## C40 NbSi2 [P6222], (0001) surface, 4.4 Å film
PET-OMAD-S (machine-learned potential) results
γ<sub>surf</sub>: 2.10 J/m²

## MnP-type PdSi
PW91 results
average DOS within approximately ±0.2 eV of the Fermi level: 0.277 states/eV per atom

## A15 Mo<sub>3</sub>Ge [Pm-3n, cubic], neutral V<sub>Ge</sub> defect, calculated in a cell of 32 atoms
AM05 results
average DOS within approximately ±0.4 eV of the Fermi level: 0.486 states/eV per atom

## (100) double perovskite Sr<sub>2</sub>MgWO<sub>6</sub> surface [I4/m, tetragonal], 11.1 Å thick film
LDA results
ionisation energy: 5.33 eV

## monoclinic In<sub>5</sub>PAs<sub>4</sub> [Cm, monoclinic], neutral V<sub>In</sub> defect (site 2 of 5), calculated in a cell of 30 atoms
r²SCAN results
mean outward displacement of first-shell atoms from the defect site: -0.264 Å
maximum change in position of a host atom: 0.321 Å

## hexagonal InAlO<sub>3</sub> [P6<sub>3</sub>/mmc, hexagonal]
PBE+D3(BJ) results
calculated smallest valence-to-conduction band gap at the same k-point: 2.690 eV

## (110) orthorhombic ScTaGe<sub>4</sub> surface [F222, orthorhombic], 6.6 Å thick film
GGA-PBEsol results
work function: 4.51 eV

## (110) cubic CsCl surface [Pm-3m, cubic], 16.8 Å thick film
HSE06@PBE results
calculated smallest valence-to-conduction band gap at the same k-point: 5.743 eV
expt.: bulk CsCl (CsCl type, Pm-3m): band gap = 8.3 eV (mostly low-temperature values)

## YNbO4 [P2/c], (001) surface, 7.9 Å film
MACE-MPA-0 (machine-learned potential) results
γ<sub>surf</sub>: 0.82 J/m²

## GaAs, thin film exposing the (110) face, ~10 Å thick
GGA-PBE results
cell length a: 4.079 Å
b-axis length: 5.768 Å
average nearest-neighbor distance: 2.477 Å
separation of the outermost nuclei along the surface normal: 8.578 Å

## dhcp Al [P63/mmc], (0001) surface, 11.7 Å film
GGA-PBE results
average nearest-neighbor distance: 2.854 Å
slab thickness d between the centres of the outermost atoms: 9.491 Å
closest atom–atom distance: 2.854 Å

## (11-20) rhombohedral In<sub>3</sub>GaN<sub>4</sub> surface [R3m, rhombohedral], 3.4 Å thick film
GGA-PBEsol results
γ<sub>surf</sub>: 1.17 J/m²

## monoclinic ZrTi<sub>3</sub>Si<sub>4</sub> [Pm, monoclinic], vanadium-on-titanium substitution (site 3 of 3), 8.33% V doping
GGA-PBE results
average DOS within approximately ±0.4 eV of the Fermi level: 0.434 states/eV per atom

## NbWGe2Si2 [Cm], (010) surface, 9.8 Å film
GGA-PBE results
remark: doubtful: it includes the strain energy of another functional's geometry
γ<sub>surf</sub>: 2.18 J/m²

## C15 Laves phase TaV<sub>2</sub>, neutral v<sub>Ta</sub> defect, calculated in a cell of 24 atoms
GGA-PBEsol results
average DOS within approximately ±0.4 eV of the Fermi level: 1.205 states/eV per atom

## (110) thortveitite-type Sc<sub>2</sub>Si<sub>2</sub>O<sub>7</sub> surface, 15.2 Å thick film
LDA results
conduction band minimum below the vacuum level: 3.50 eV

## BeZnO2 [I-42d], (110) surface, 4.6 Å film
GGA-PBE results
γ<sub>surf</sub>: 1.05 J/m²

## (110) beta-Li<sub>3</sub>Sb surface, 11.5 Å thick film
GGA-PBEsol results
average nearest-neighbor distance: 2.717 Å
slab thickness d between the centres of the outermost atoms: 9.341 Å
closest atom–atom distance: 2.642 Å

## (11-20) trigonal GdLaO<sub>3</sub> surface [P3m1, trigonal], 3.8 Å thick film
GGA-PBEsol results
ionisation energy: 4.25 eV

## orthorhombic In<sub>3</sub>GaPSb<sub>2</sub>As [Pmm2, orthorhombic]
GGA-PBEsol results
highest zone-center phonon frequency of the computed cell: 298.3 cm^-1
ΔH<sub>mix</sub> relative to In<sub>3</sub>GaPAs<sub>3</sub> (Pmm2) and In<sub>3</sub>GaPSb<sub>3</sub> (Pmm2): 23.73 meV per atom

## 3R-MoTe<sub>2</sub>, nanosheet, 2 ML
rVV10 results
calculated smallest valence-to-conduction band gap at the same k-point: 0.959 eV
expt.: bulk MoTe2 (P63/mmc): smallest direct gap = 1.03 eV (room-temperature photoluminescence)

## monoclinic CoPdSi<sub>2</sub> [P2<sub>1</sub>, monoclinic]
GGA-PBE results
cell length a: 4.640 Å
b-axis length: 4.663 Å
c-axis length: 4.653 Å
density ρ: 7.310 g/cm^3
average nearest-neighbor distance: 2.400 Å
∠(a, c) of the conventional cell: 91.85 deg

## MgZnSnGeO₆ [R3, No. 146]
GGA-PBEsol results
formation energy: -1.93 eV/atom

## tetragonal BaMn<sub>2</sub>As<sub>2</sub> [I4/mmm, tetragonal], neutral V<sub>Mn</sub> defect, 25-atom supercell, referenced to the pure elements
PET-OMat-S (machine-learned potential) results
formation energy E<sub>f</sub>: 0.75 eV

## trigonal GaAl<sub>5</sub>N<sub>3</sub>As<sub>3</sub> [P3m1, trigonal]
r²SCAN+rVV10 results
average DOS within approximately ±0.4 eV of the Fermi level: 0.063 states/eV per atom

## monoclinic BiSbSe<sub>2</sub>Te [C2/m, monoclinic], nanosheet, 1-layer
PBEsol+D3 results
conduction-band effective mass: 0.10 m_e

## (11-20) TlInS<sub>2</sub>-II surface, 3.8 Å thick film
GGA-PBEsol results
γ<sub>surf</sub>: 0.23 J/m²

## Hf3TiS8 [P2/m], neutral S vacancy (site 1 of 3), 24-atom cell, from the pure elements
rev-vdW-DF2 results
remark: doubtful
formation energy E<sub>f</sub>: 3.21 eV

## monoclinic Ag<sub>3</sub>Cu<sub>3</sub>Sn<sub>2</sub> [Pm, monoclinic]
GGA-PBEsol results
average DOS within approximately ±0.4 eV of the Fermi level: 0.243 states/eV per atom

## (100) orthorhombic perovskite CaTiO<sub>3</sub> surface, 5.4 Å thick film
GGA-PBEsol results
γ<sub>surf</sub>: 1.02 J/m²

## ZrSSe, sheet
GGA-PBEsol results
conduction band minimum below the vacuum level: 5.29 eV

## CdCl<sub>2</sub>, Sb<sub>Cd</sub> defect in a sheet, 14.3% Sb doping
GGA-PBEsol results
net spin magnetic moment per cell: 1 Bohr magnetons
largest on-site spin moment: 0.345 Bohr magnetons